MgZn$_2$Te$_3$ (P3m1, trigonal)
functional: DFT-PBEsol
density: 5.016 g/cm³
mean distance to the nearest neighbour: 2.652 Å
lattice constant a: 4.364 Å
lattice constant c: 10.80 Å
mean distance from the Zn site to its 4 nearest neighbours: 2.650 Å

LiCoSe$_2$ (R$\bar{3}$m, rhombohedral)
functional: DFT-PBEsol
density: 5.676 g/cm³
mean distance to the nearest neighbour: 2.465 Å
lattice constant a: 3.548 Å
lattice constant c: 18.02 Å
mean distance from the Se site to its 6 nearest neighbours: 2.551 Å

β-cristobalite silicon(IV) oxide (I$\bar{4}$2d, tetragonal)
functional: DFT-PBEsol
density: 2.198 g/cm³
mean distance to the nearest neighbour: 1.631 Å
lattice constant c: 7.360 Å
shortest distance from Si to another atom: 1.631 Å
lab value: a = 5.07, c = 7.17 Å (β-cristobalite); SiO2 (amorphous, quartz glass): density 2210 kg/m³, or 2.21 g/cm³ (293 K)

Heusler ZrNi2In (Fm-3m)
functional: DFT-PBEsol
density: 8.876 g/cm³
mean distance to the nearest neighbour: 2.699 Å
lattice constant a: 6.232 Å
mean distance from the Ni site to its 8 nearest neighbours: 2.699 Å
lab value: a = 6.288 Å

Sr2CaN2 (I4/mmm)
functional: DFT-PBEsol
density: 3.748 g/cm³
mean distance to the nearest neighbour: 2.437 Å
lattice constant a: 3.772 Å
lattice constant c: 15.16 Å
mean distance from the Ca site to its 2 nearest neighbours: 2.280 Å

SnW$_3$O$_8$ (Immm, orthorhombic)
functional: DFT-PBEsol
density: 9.572 g/cm³
mean distance to the nearest neighbour: 1.998 Å
lattice constant a: 5.907 Å
lattice constant b: 6.742 Å
lattice constant c: 6.955 Å
mean distance from Sn to its 6 nearest neighbours: 2.107 Å

L12 scandium trialuminide, (110) biaxial strain, ε = -4.5%
functional: DFT-PBEsol
density: 3.306 g/cm³
mean distance to the nearest neighbour: 2.750 Å
shortest distance from Al to its first shell of neighbours: 2.750 Å
longest distance from Al to its first shell of neighbours: 2.957 Å
strain normal to the (110) plane: 2.704 %
lab value: unstrained ScAl3 (Pm-3m): density 3.032 g/cm³ (X-ray density)

In$_2$GaN$_3$ (I4/mmm, tetragonal)
functional: DFT-PBEsol
density: 8.101 g/cm³
mean distance to the nearest neighbour: 2.171 Å
lattice constant a: 3.216 Å
lattice constant c: 13.53 Å
mean distance from the In site to its 6 nearest neighbours: 2.287 Å

Ti3Ta3Al2 (R32)
functional: DFT-PBEsol
density: 9.274 g/cm³
mean distance to the nearest neighbour: 2.618 Å
lattice constant a: 7.203 Å
lattice constant c: 8.851 Å
mean distance from the Ta site to its 14 nearest neighbours: 2.957 Å

Hf$_2$NbCN$_2$ (P$\bar{3}$m1, trigonal)
functional: DFT-PBEsol
density: 11.93 g/cm³
mean distance to the nearest neighbour: 2.243 Å
lattice constant a: 3.187 Å
lattice constant c: 7.757 Å
mean distance from the Nb site to its 6 nearest neighbours: 2.229 Å

c-boron monoarsenide, (001) biaxial strain, ε = -3%
functional: DFT-PBEsol
density: 5.464 g/cm³
mean distance to the nearest neighbour: 2.039 Å
shortest distance from B to its first shell of neighbours: 2.039 Å
longest distance from B to its first shell of neighbours: 2.039 Å
strain normal to the (001) plane: 1.574 %
lab value: unstrained BAs (F-43m): density 5.22 g/cm³

Cr3Si-type Nb$_3$Os
functional: DFT-PBEsol
density: 11.67 g/cm³
mean distance to the nearest neighbour: 2.631 Å
lattice constant a: 5.111 Å
mean distance from the Nb site to its 14 nearest neighbours: 2.970 Å
lab value: density 11.59 g/cm³, a = 5.121 Å (diffraction)

TiWRuC (P$\bar{6}$m2, hexagonal)
functional: DFT-r2SCAN
density: 11.34 g/cm³
mean distance to the nearest neighbour: 2.256 Å
lattice constant a: 2.959 Å
lattice constant c: 13.32 Å
mean distance from the Ru site to its 12 nearest neighbours: 2.831 Å

body-centered cubic molybdenum, (001) biaxial strain, ε = -1.6%
functional: DFT-PBEsol
density: 10.62 g/cm³
mean distance to the nearest neighbour: 2.691 Å
shortest distance from Mo to its first shell of neighbours: 2.691 Å
longest distance from Mo to its first shell of neighbours: 2.691 Å
strain normal to the (001) plane: 1.110 %
lab value: unstrained Mo (bc cubic, Im-3m): density 10.2 g/cm³ (293 K)

CaAl2Si2-type BaMg$_2$As$_2$ (P$\bar{3}$m1, trigonal)
functional: DFT-PBEsol
density: 4.221 g/cm³
mean distance to the nearest neighbour: 2.822 Å
lattice constant a: 4.464 Å
lattice constant c: 7.655 Å
mean distance from the As site to its 4 nearest neighbours: 2.704 Å

211 MAX phase vanadium aluminium carbide
functional: DFT-PBEsol
density: 5.003 g/cm³
mean distance to the nearest neighbour: 2.177 Å
lattice constant a: 2.879 Å
lattice constant c: 13.03 Å
mean distance from the V site to its 3 nearest neighbours: 1.997 Å
lab value: density 4.82 g/cm³ (211 MAX phase, theoretical density from lattice parameters), a = 2.91, c = 13.14 Å (powder, XRD)

AlNbC2 (P-6m2)
functional: DFT-PBEsol
density: 5.635 g/cm³
mean distance to the nearest neighbour: 2.175 Å
lattice constant a: 3.087 Å
lattice constant c: 5.139 Å
mean distance from the Al site to its 6 nearest neighbours: 2.152 Å

Li2AuIn (F-43m)
functional: DFT-PBEsol
density: 8.125 g/cm³
mean distance to the nearest neighbour: 2.786 Å
lattice constant a: 6.433 Å
mean distance from the In site to its 8 nearest neighbours: 2.786 Å
lab value: a = 6.466 Å (diffraction)

AlB2-type niobium diboride
functional: DFT-PBEsol
density: 6.972 g/cm³
mean distance to the nearest neighbour: 2.001 Å
lattice constant a: 3.097 Å
lattice constant c: 3.285 Å
mean distance from the Nb site to its 12 nearest neighbours: 2.428 Å
lab value: density 6.98 g/cm³ (hexagonal), a = 3.089, c = 3.303 Å (AlB2 type (C32), ideal composition, X-ray diffraction)

rock-salt ScS (Fm-3m), +1.6% uniaxial strain along [001]
functional: DFT-PBEsol
density: 3.706 g/cm³
mean distance to the nearest neighbour: 2.569 Å
shortest distance from Sc to its first shell of neighbours: 2.569 Å
longest distance from Sc to its first shell of neighbours: 2.615 Å
mean transverse strain: -0.182 %
lab value: unstrained ScS (NaCl type, Fm-3m): density 3.66 g/cm³ (298 K)

ordered Al$_{0.75}$Ga$_{0.25}$N (P$\bar{4}$m2, tetragonal)
functional: DFT-PBEsol
density: 4.010 g/cm³
mean distance to the nearest neighbour: 1.901 Å
lattice constant a: 3.120 Å
lattice constant c: 8.795 Å
mean distance from the Al site to its 4 nearest neighbours: 1.897 Å

Mo$_3$Au (Fm$\bar{3}$m, cubic)
functional: DFT-PBEsol
density: 12.74 g/cm³
mean distance to the nearest neighbour: 2.738 Å
lattice constant a: 6.323 Å
mean distance from Mo to its 8 nearest neighbours: 2.738 Å
mean distance from Au to its 8 nearest neighbours: 2.738 Å

TiNbCAs (P4/mmm)
functional: DFT-PBEsol
density: 6.809 g/cm³
mean distance to the nearest neighbour: 2.377 Å
lattice constant a: 3.361 Å
lattice constant c: 4.916 Å
mean distance from the As site to its 6 nearest neighbours: 2.404 Å

B$_4$P$_3$N (Cm, monoclinic)
functional: DFT-PBEsol
density: 3.084 g/cm³
mean distance to the nearest neighbour: 1.780 Å
lattice constant a: 11.38 Å
lattice constant b: 3.042 Å
lattice constant c: 5.269 Å
β of the conventional cell: 117.5 °

Pd2AuAgSn (P3m1)
functional: DFT-r2SCAN
density: 11.19 g/cm³
mean distance to the nearest neighbour: 2.693 Å
lattice constant a: 4.434 Å
lattice constant c: 5.545 Å
mean distance from the Ag site to its 8 nearest neighbours: 2.868 Å

TaW3 (Pm-3m)
functional: DFT-PBEsol
density: 18.42 g/cm³
mean distance to the nearest neighbour: 2.858 Å
lattice constant a: 4.042 Å
mean distance from the W site to its 12 nearest neighbours: 2.858 Å

CaSnF6 (Fm-3m)
functional: DFT-r2SCAN
density: 3.008 g/cm³
mean distance to the nearest neighbour: 2.009 Å
lattice constant a: 8.445 Å
mean distance from the Sn site to its 6 nearest neighbours: 1.974 Å

Mo$_3$Cu (Pm$\bar{3}$m, cubic)
functional: DFT-PBEsol
density: 10.19 g/cm³
mean distance to the nearest neighbour: 2.725 Å
lattice constant a: 3.854 Å
mean distance from the Cu site to its 12 nearest neighbours: 2.725 Å

SrMg$_2$Sb$_2$ (P$\bar{3}$m1, trigonal)
functional: DFT-PBEsol
density: 4.246 g/cm³
mean distance to the nearest neighbour: 2.962 Å
lattice constant a: 4.701 Å
lattice constant c: 7.759 Å
mean distance from the Sb site to its 4 nearest neighbours: 2.874 Å
lab value: density 4.2 g/cm³ (Al2CaSi2 type, X-ray density), a = 4.701, c = 7.822 Å (polycrystal, powder X-ray diffraction)

rock-salt CdTe (Fm-3m)
functional: DFT-PBEsol
density: 7.381 g/cm³
mean distance to the nearest neighbour: 3.000 Å
lattice constant a: 6.000 Å
mean distance from the Cd site to its 6 nearest neighbours: 3.000 Å
lab value: CdTe (F-43m): density 5.85 g/cm³ (300 K)

SnSi3 (P-4m2)
functional: DFT-r2SCAN
density: 3.604 g/cm³
mean distance to the nearest neighbour: 2.438 Å
lattice constant a: 4.031 Å
lattice constant c: 5.755 Å
mean distance from the Sn site to its 4 nearest neighbours: 2.561 Å

Heusler ZrCu$_2$Al (Fm$\bar{3}$m, cubic)
functional: DFT-PBEsol
density: 6.917 g/cm³
mean distance to the nearest neighbour: 2.674 Å
lattice constant a: 6.176 Å
mean distance from the Al site to its 8 nearest neighbours: 2.674 Å
lab value: a = 6.215 Å (Cu2MnAl type)